Simulation summary

Compound  Space group  System  Method  Remark  Result  measured
perovskite KCoF3  Pm-3m, #221  -  r²SCAN+rVV10  -  calculated energy gap 1.81 eV  -
tetragonal CsO2  -  -  DFT (PBE)  -  unit-cell parameter a 4.466 Å; cell parameter along the c axis 7.376 Å  a = 6.293 Å (tetragonal)
Pb5S2I6  C2/m  -  PBE0  -  ΔHf -0.69 eV/atom  -
spinel ZnGa2O4  -  structure from r2SCAN relaxation  r²SCAN with independent particles and HSE06's gap, where absorption reaches 1 per μm  by direct transitions alone, 0.21 eV above the indirect gap  calculated optical bandgap 4.61 eV  -
1T-SnS2  -  -  rev-vdW-DF2  -  calculated Eg^dir 1.56 eV  smallest direct gap = 2.88 eV (optical measurement)
rock-salt EuS  -  -  HSEsol  without LO-TO splitting  top zone-centre optical mode 179 cm⁻¹  zone-centre TO phonon = 178.4 cm⁻¹ (cubic, IR measurement)
hexagonal TiB2  -  -  DFT (PBE)  -  ΔHf -1.07 eV/atom  formation enthalpy = -72 kcal/mol, or -1.04 eV/atom (298 K)
KClO4  Pnma, #62  -  r²SCAN+rVV10  -  volume per atom 14.3 Å^3/atom  volume = 14.80 Å³/atom (120 K, diffraction)
rock-salt CaO  Fm-3m  -  r²SCAN+D3  without LO-TO splitting  top zone-centre optical mode 293 cm⁻¹  highest zone-centre phonon = 295 cm⁻¹ (infrared dielectric response)
CsCl-type TlI  Pm-3m, #221  -  r²SCAN0  -  unit-cell parameter a 4.243 Å  a = 4.2 Å (cP2)
MgAl2O4 spinel  -  -  revPBE+D3  -  vL 9.46 km s⁻¹; transverse sound velocity 5.23 km s⁻¹; Debye characteristic temperature 805 K  longitudinal speed of sound = 9.76 km/s (spinel, single crystal, 298 K, Hill average from single-crystal elastic constants), transverse speed of sound = 5540 m/s (spinel, polycrystal), Debye temperature = 879 K (from elastic constants, from Voigt-Reuss-Hill speeds of measured elastic constants)
alpha-Co2SiO4  -  -  B3LYP  -  calculated energy gap 3.92 eV  -
NbCo3  P6_3mc, #186  -  BLYP  -  spin contribution to the Nb magnetic moment 0.25 Bohr magnetons; spin contribution to the Co magnetic moment 1.40 Bohr magnetons  -
Ga2Sn2S5  Pna21  -  HSE06, corrected for spin-orbit coupling  -  calculated energy gap 2.32 eV  Ga2Sn2S5 (orthorhombic): band gap = 2.02 eV
L21 Ni2ZrAl  -  -  PET-OMATPES (a learned potential that was trained on r²SCAN), at its own relaxed structure and not DFT's  -  ΔHf -0.61 eV/atom  -
K2EuGeSe5  P2_1/c, #14  -  vdW-DF2  it relaxed far from the starting structure  spin contribution to the Eu magnetic moment 6.75 Bohr magnetons  -
ErBiW2O9  Pnma  -  optB88-vdW  -  volume per atom 13.8 Å^3/atom  volume = 13.79 Å³/atom (293 K, diffraction)
scacchite (MnCl2)  R-3m, #166  -  DFT (PBE)  -  unit-cell parameter a 3.698 Å; cell parameter along the c axis 20.296 Å  a = 3.711, c = 17.59 Å (scacchite, rhombohedral)
LiYF4  I4_1/a, #88  -  vdW-DF-cx  -  unit-cell parameter a 5.194 Å; cell parameter along the c axis 10.721 Å  a = 5.18, c = 10.74 Å (tetragonal, single crystal)
epsilon-FeSi  -  -  MS2  -  vL 8.58 km s⁻¹; transverse sound velocity 5.18 km s⁻¹; Debye characteristic temperature 775 K  Debye temperature = 680 K (single crystal, from elastic constants, from measured low-temperature elastic constants)
δ-TiH2  Fm-3m, #225  -  revPBE+D3  -  volume per atom 6.7 Å^3/atom  volume = 7.25 Å³/atom (diffraction)
alpha-NiS  P63/mmc  -  r²SCANh  -  calculated Eg^dir 2.25 eV  -
chalcopyrite AgInTe2  -  -  DFT (r2SCAN)  -  volume per atom 34.2 Å^3/atom  volume = 33.02 Å³/atom (diffraction)
CeRh3  Pm-3m, #221  -  DFT (LDA)  -  unit-cell parameter a 3.969 Å  a = 4.02 Å (Cu3Au type)
monoclinic Cu2GeS3  -  -  DFT (r2SCAN)  -  calculated Eg^dir 0.43 eV  band gap = 1.59 eV (exciton photoluminescence)
Ca2Fe2O5  Pnma, #62  -  r²SCAN+U  -  volume per atom 12.4 Å^3/atom  volume = 12.46 Å³/atom (diffraction)
fluorite CdF2  Fm-3m, #225  -  rev-vdW-DF2  -  ΔHf -2.27 eV/atom  formation enthalpy = -700.4 kJ/mol (C1 (fluorite), 298.15 K)
lawrencite (FeCl2)  R-3m  -  B3LYP  -  calculated energy gap 3.40 eV  -
tetragonal ZnF2  -  -  r²SCAN+D3  of the electrons alone, at long wavelengths  index of refraction 1.56; double refraction 0.0316  refractive index = 1.497 (rutile, single crystal)
scheelite-type KIO4  -  -  r²SCANh  -  calculated Eg^dir 4.22 eV  -
NdN  Fm-3m  -  B3LYP  -  unit-cell parameter a 5.197 Å  a = 5.151 Å (diffraction)
Tl3AsSe3  R3m, #160  -  BLYP  it relaxed far from the starting structure  bulk modulus 2 GPa  -